Calculated properties

MnGaGe [P4/nmm], -1.2% biaxial strain in the (100) plane / r2SCAN+rVV10 / magnetization M: 0.94 μB per atom [observed: unstrained MnGaGe (P4/nmm): saturation moment per atom 0.5533 μB (4.2 K, saturation magnetization)]
rhombohedral bismuth ferrite, -1.5% uniaxial strain along [0001] / MACE-MPA-0 (machine-learned potential) / volume per atom: 13.0 Å3/atom [observed: unstrained BiFeO3 (R3c): volume 12.47 Å³/atom (295 K, diffraction)]
PtAu3 [P4/mmm] / r²SCAN / mean density of states in a window of roughly ±0.2 eV centred on E_F: 0.386 states/eV per atom / mean Fermi velocity ⟨v_F⟩: 8.128 10⁵ m/s / modulus of rigidity (Hill average): 25.10 GPa / E_Hill: 71.93 GPa / elastic stiffness coefficient c11: 204.4 GPa / elastic stiffness coefficient c12: 156.8 GPa
LiGeP [R3m] / PET-OMat-S (machine-learned potential) / modulus of rigidity (Hill average): 32.85 GPa / E_Hill: 74.93 GPa / elastic stiffness coefficient c11: 112.2 GPa / elastic stiffness coefficient c12: 18.55 GPa / elastic stiffness coefficient c13: 6.53 GPa / elastic stiffness coefficient c33: 51.05 GPa
ScAu5 [F-43m] / vdW-DF3-opt2 / volume per atom: 18.8 Å3/atom
rhombohedral Ge₃Si [R3m, rhombohedral] / r²SCAN / unit-cell parameter a: 3.966 Å / cell parameter along the c axis: 19.43 Å / mass per unit volume: 4.630 g/cm^3 / average nearest-neighbour interatomic distance: 2.414 Å
ZnPbPAs [R3m] / v2-sregTM / mean density of states in a window of roughly ±0.2 eV centred on E_F: 0.070 states/eV per atom
HfMoS4 [R3m] / rVV10 (remark: without LO-TO splitting) / maximum zone-center phonon frequency (no LO-TO splitting): 406 cm-1
orthorhombic CsRbLi₂Zn₂O₄ [C222, orthorhombic], +2% uniaxial strain along [001] / r²SCAN / maximum distance from Cs to its first-shell neighbors: 3.826 Å / average Poisson strain: -0.421 %
tetragonal Sr₂CaLaIr [P4/mmm, tetragonal] / HSE / bulk modulus B_0: 31 GPa
tetragonal HfTaTi₂N₄ [I4/mmm, tetragonal], on the lattice of HfZrTi2N4 / r²SCAN / calculated band gap: 0.00 eV
trigonal Zr₆C₂B [P3̄1m, trigonal] / r²SCAN / calculated band gap: 0.00 eV
monoclinic In₂BNP₂ [Cm, monoclinic] / GGA-PBEsol / volume per atom: 16.8 Å3/atom
monoclinic Hg₄ZnSTe₄ [Cm, monoclinic] / Stillinger-Weber (force field) / bulk modulus B_0: 48 GPa
hexagonal MoRuP [P6̄2m, hexagonal], on the lattice of ZrRuP / GGA-PBEsol / mean density of states in a window of roughly ±0.2 eV centred on E_F: 1.032 states/eV per atom
BaLa3Pd [Pm-3m] / DFT-LDA / lowest zone-center optical phonon frequency (negative if imaginary): -52.76 cm-1